Crystal & Symmetry & System & Method & Result & measured \\
\hline
HfWC$_2$ & No. 166 & - & revTPSS & density of electronic states g(E) within roughly 0.2 eV on either side of the Fermi level 0.273 states/eV per atom; Fermi-surface average of v$_F$ 6.235 10⁵ m/s & - \\
SiGe & P3m1 & +1% uniaxial strain along [0001] & GW (G₀W₀@PBE) & calculated E$_g$ (direct) 1.483 eV & - \\
InAlSb2 & P3m1 & - & WC & calculated E$_g$ (direct) 0.455 eV & - \\
MgCd$_3$Zn$_2$O$_6$ & No. 156 & - & SevenNet-0 (machine-learned potential) & ΔH$_f$ -1.41 eV atom⁻¹ & - \\
L12 ScGa3 & Pm-3m & - & CHGNet 0.3.0 (machine-learned potential) & volume 17.6 Å³/atom & volume = 17.17 Å³/atom (diffraction) \\
LuOCl & P4/nmm & - & DFT (PBE) & calculated E$_g$ (direct) 4.482 eV & - \\
Ca$_2$GaSb & No. 38 & - & DFT-LDA & density of electronic states g(E) within roughly 0.2 eV on either side of the Fermi level 0.649 states/eV per atom; Fermi-surface average of v$_F$ 3.489 10⁵ m/s & - \\
copper(I) gallium oxide (CuGaO$_2$) & No. 36 & +1.6% [001] uniaxial strain, lateral dimensions fixed & rev-vdW-DF2 & strain-induced change in total energy 1.048 meV/atom; applied uniaxial stress (σ > 0 for tension) 1.868 GPa & - \\
CoIr & No. 164 & - & MACE-MPA-0 (machine-learned potential) & volume 13.0 Å³/atom & - \\
alpha-cristobalite GeO2 & P41212 & -2.4% biaxial strain in the (001) plane, other dimensions held & DFT-LDA & strain-induced change in total energy 2.053 meV/atom; average in-plane stress (tensile positive) -1.060 GPa & - \\
tetragonal lead(II) titanate & - & biaxial ε$_∥$ = -3.6%, (001) plane & DFT (PBEsol) & perpendicular strain ε$_⊥$ along the (001) normal 12.15 % & - \\
Al$_2$CS & No. 160 & +1% axial strain in the [1$\bar{1}$00] direction & DFT (PBE) & strain averaged over the two transverse directions -0.220 % & - \\
Cd$_3$Be$_3$S$_5$Se & No. 156 & +2% axial strain in the [0001] direction & DFT (r2SCAN) & directionally averaged hole effective mass (harmonic mean) 0.614 m_0; strain-induced change in total energy 3.108 meV/atom; applied uniaxial stress (σ > 0 for tension) 2.628 GPa & - \\
Ga5AlP2As4 & R3 & at 2 GPa & PBEsol+D3 & calculated electronic band gap 1.02 eV & - \\
Sc$_2$InN$_3$ & No. 71 & biaxial ε$_∥$ = -2.4%, (001) plane & DFT (PBEsol) & low-frequency dielectric constant 38.7 & - \\
TiIrAl & No. 156 & - & PET-OMat-S (machine-learned potential) & ΔH$_f$ -0.43 eV atom⁻¹ & - \\